ZnCa$_2$Cl$_6$ (space group C2/m) by PBE+D3(BJ) → volume per atom 25 A^3/atom
PbCaCd2O4 (space group P4/mmm) by MACE-MPA-0 (machine-learned potential) → volume per atom 16 A^3/atom
Rh$_3$MnB$_2$C$_2$ (space group P$\bar{6}$m2), uniaxial strain ε = +1.2% along [0001] by LDA → volume per atom 9 A^3/atom
MgSnPbBr6 (space group P312), at 6 GPa by CHGNet 0.3.0 (machine-learned potential) (remark: doubtful: it relaxed to a cell whose proportions differ from the given one's by over 8%) → volume per atom 28 A^3/atom
cubic TaAgO$_3$, -1% biaxial strain parallel to (001) by CHGNet 0.3.0 (machine-learned potential) → volume per atom 13 A^3/atom; vs expt.: unstrained TaAgO3 (R3c): volume 12.10 Å³/atom (diffraction)
GaInO$_3$ (space group R$\bar{3}$), -2.4% biaxial strain parallel to (0001) by PET-MAD-S 1.6 (machine-learned potential) → volume per atom 11 A^3/atom; vs expt.: unstrained GaInO3 (P63/mmc): volume 11.42 Å³/atom (diffraction)
AlGa$_2$P$_3$ (space group P3m1), P3m1 ordered phase, 17% dissimilar pairs by PET-MAD-S 1.6+D3(BJ) (machine-learned potential) → volume per atom 20 A^3/atom
Fe$_2$CuSr$_3$O$_6$ (space group P4/mmm), +1.6% biaxial strain parallel to (001) by PBEsol → volume per atom 13 A^3/atom
ordered Zr$_{0.25}$Ti$_{0.75}$O$_2$ (space group P1), +0.5% biaxial strain parallel to (001) by PBE → volume per atom 13 A^3/atom
Al3GaN4 (space group P3m1) by PBE → volume per atom 11 A^3/atom
ordered Mg$_{0.5}$Zn$_{0.5}$O (space group P$\bar{6}$m2), uniaxial strain ε = -0.8% along [0001] by r2SCAN → volume per atom 11 A^3/atom
normal spinel TiMg$_2$O$_4$, under 5 GPa pressure by PBEsol → volume per atom 10 A^3/atom
VTaBe$_2$C$_2$ (space group P$\bar{6}$m2), +0.75% biaxial strain parallel to (10$\bar{1}$0) by PET-OMat-S (machine-learned potential) → volume per atom 9 A^3/atom
Ti$_2$LuCsO$_6$ (space group Amm2) by SevenNet-l3i5 (machine-learned potential) → volume per atom 13 A^3/atom
CrSi$_2$ (space group Fm$\bar{3}$m) by r2SCAN+rVV10 → volume per atom 15 A^3/atom; vs expt.: CrSi2 (P6422): volume 12.02 Å³/atom (diffraction)
Mo2N (space group I41/amd) by MACE-MPA-0 (machine-learned potential) → volume per atom 12 A^3/atom; vs expt.: volume 11.76 Å³/atom (diffraction)